{"formula": "β-tungsten silicide", "expt.": "WSi2 (I4/mmm): shear modulus 204 GPa; WSi2 (tetragonal, I4/mmm): Young's modulus 438 GPa", "xc": "PET-OMAD-S (machine-learned potential)", "G_Hill [GPa]": 136.0, "VRH Young's modulus [GPa]": 336.9, "elastic tensor component C11 [GPa]": 409.4, "elastic tensor component C12 [GPa]": 88.50, "elastic tensor component C13 [GPa]": 142.1, "elastic tensor component C33 [GPa]": 372.3}
{"formula": "PbGe₄C", "sg": "#156", "xc": "PET-MAD-S 1.6 (machine-learned potential)", "G_Hill [GPa]": 12.68, "VRH Young's modulus [GPa]": 34.06, "elastic tensor component C11 [GPa]": 86.54, "elastic tensor component C12 [GPa]": 44.37, "elastic tensor component C13 [GPa]": 10.67, "elastic tensor component C33 [GPa]": 48.33}
{"formula": "BaSr2NiSi2O8", "sg": "P-3m1", "xc": "CAM-B3LYP", "G_Hill [GPa]": 63.73, "VRH Young's modulus [GPa]": 161.3, "elastic tensor component C11 [GPa]": 194.5, "elastic tensor component C12 [GPa]": 78.83, "elastic tensor component C13 [GPa]": 56.60, "elastic tensor component C33 [GPa]": 264.3}
{"formula": "magnesium monosulfide (MgS)", "sg": "#160", "xc": "GGA-PBEsol", "G_Hill [GPa]": 18.07, "VRH Young's modulus [GPa]": 49.15, "elastic tensor component C11 [GPa]": 85.56, "elastic tensor component C12 [GPa]": 49.84, "elastic tensor component C13 [GPa]": 42.43}
{"formula": "ordered Sn₀.₈Ge₀.₁Si₀.₁", "sg": "#82", "xc": "MACE-MPA-0 (machine-learned potential)", "G_Hill [GPa]": 13.09, "VRH Young's modulus [GPa]": 35.34, "elastic tensor component C11 [GPa]": 54.05, "elastic tensor component C12 [GPa]": 30.47, "elastic tensor component C13 [GPa]": 33.20, "elastic tensor component C33 [GPa]": 52.26}
{"formula": "ScPtGa", "sg": "#194", "xc": "MACE-MPA-0 (machine-learned potential)", "G_Hill [GPa]": 40.73, "VRH Young's modulus [GPa]": 108.9, "elastic tensor component C11 [GPa]": 214.1, "elastic tensor component C12 [GPa]": 123.0, "elastic tensor component C13 [GPa]": 62.78, "elastic tensor component C33 [GPa]": 131.7}
{"formula": "Sb2O2Se", "sg": "P21/m", "xc": "MACE-MPA-0+D3(BJ) (machine-learned potential)", "G_Hill [GPa]": 9.14, "VRH Young's modulus [GPa]": 23.71, "maximum zone-centre vibrational frequency of the computational cell [1/cm]": 530.0, "ν_VRH": 0.297}
{"formula": "Cd₄Hg₂Se₂TeS₃", "sg": "#5", "xc": "SevenNet-0+D3(BJ) (machine-learned potential)", "G_Hill [GPa]": 9.99, "VRH Young's modulus [GPa]": 28.09, "maximum zone-centre vibrational frequency of the computational cell [1/cm]": 254.7, "mixing enthalpy with respect to Imm2 Cd₂HgSeTe₂ and Imm2 Cd₂HgSeS₂ [meV atom⁻¹]": 13.62, "ν_VRH": 0.406, "longitudinal sound velocity vl (polycrystalline) [km/s]": 3.223}